Calculated properties

Formula, Symmetry, measured, Theory, Result
RbNaPaS3, "P2_1/m, monoclinic", -, r2SCAN+rVV10 shifted to the HSE06 gap, n(0) 2.12; high-frequency relative permittivity 4.49; 589 nm refractive index 2.23; double refraction at long wavelengths 0.136; birefringence at 589 nm 0.302; photon energy hν at the 1 per micron onset of direct absorption 2.01 eV
UCm6O12, "R-3, rhombohedral", -, r2SCAN shifted to the HSE06 gap, n(0) 2.12; high-frequency relative permittivity 4.49; 589 nm refractive index 2.18; double refraction at long wavelengths 0.032; birefringence at 589 nm 0.033; photon energy hν at the 1 per micron onset of direct absorption 2.66 eV
gamma-Ca3(PO4)2, -, "refractive index 1.706 (at 589 nm, along c, immersion method); Ca3(PO4)2 (α, P21/c): size of the birefringence 0.003", r2SCAN shifted to the HSE06 gap, n(0) 1.72; high-frequency relative permittivity 2.94; 589 nm refractive index 1.73; double refraction at long wavelengths 0.016; birefringence at 589 nm 0.016; V-number 71
NaEuAsS4, "Ama2, orthorhombic", -, r2SCAN shifted to the HSE06 gap, n(0) 2.49; high-frequency relative permittivity 6.19; 589 nm refractive index 1.65; double refraction at long wavelengths 0.082; birefringence at 589 nm 0.188; photon energy hν at the 1 per micron onset of direct absorption 1.48 eV
Ba4PbCl10, "R-3m, rhombohedral", -, r2SCAN shifted to the HSE06 gap + spin-orbit coupling, n(0) 1.80; high-frequency relative permittivity 3.22; 589 nm refractive index 1.83; double refraction at long wavelengths 0.001; birefringence at 589 nm 0.003; V-number 29
Cs2Te3, Cmc21, -, r2SCAN+rVV10 shifted to the HSE06 gap, n(0) 2.74; high-frequency relative permittivity 7.53; 589 nm refractive index 3.31; double refraction at long wavelengths 1.044; birefringence at 589 nm 1.558; photon energy hν at the 1 per micron onset of direct absorption 1.27 eV
C10H7ClN4, "P-1, triclinic", -, r2SCAN+rVV10 shifted to the HSE06 gap, n(0) 1.92; high-frequency relative permittivity 3.70; 589 nm refractive index 2.02; double refraction at long wavelengths 0.688; birefringence at 589 nm 0.809; V-number 12
Ce2At3Br3, "P-6, hexagonal", -, r2SCAN+rVV10 shifted to the HSE06 gap, n(0) 2.13; high-frequency relative permittivity 4.54; 589 nm refractive index 2.20; double refraction at long wavelengths 0.051; birefringence at 589 nm 0.059; V-number 23
K2Ni(C4O2S2)2·2H2O, "P2_1/c, monoclinic", -, r2SCAN+rVV10 shifted to the HSE06 gap, n(0) 1.98; high-frequency relative permittivity 3.92; 589 nm refractive index 2.09; double refraction at long wavelengths 0.640; birefringence at 589 nm 0.778; photon energy hν at the 1 per micron onset of direct absorption 2.77 eV
Li5HF4, "R-3m, rhombohedral", -, r2SCAN shifted to the HSE06 gap, n(0) 1.47; high-frequency relative permittivity 2.17; 589 nm refractive index 1.49; double refraction at long wavelengths 0.025; birefringence at 589 nm 0.029; V-number 57
Ca5SiO4(PO4)2, "P2_12_12_1, orthorhombic", "Ca5SiO4(PO4)2 (Pnma): refractive index 1.636 (at 589 nm, middle principal value); Ca5SiO4(PO4)2 (silicocarnotite, Pnma): size of the birefringence 0.008", r2SCAN shifted to the HSE06 gap, n(0) 1.65; high-frequency relative permittivity 2.73; 589 nm refractive index 1.67; double refraction at long wavelengths 0.010; birefringence at 589 nm 0.010; V-number 68
C12H12N2O5S, P-1, -, r2SCAN+rVV10 shifted to the HSE06 gap, n(0) 1.92; high-frequency relative permittivity 3.67; 589 nm refractive index 2.09; double refraction at long wavelengths 0.739; birefringence at 589 nm 1.014; photon energy hν at the 1 per micron onset of direct absorption 2.55 eV